Calculated properties

Task: estimate the DFT (PBEsol) result for 3C-carborundum (space group F$\bar{4}$3m) (under 15 GPa pressure).
Answer: V/N 9.7 Å³ per atom
Experimentally, SiC (F-43m) at ambient pressure has a volume of 10.35 Å³/atom (diffraction).

Q: What does DFT (PBEsol) give for AgGaSn (space group R3m) (remark: without LO-TO splitting)?
A: The highest Γ-point phonon frequency is 163 cm⁻¹.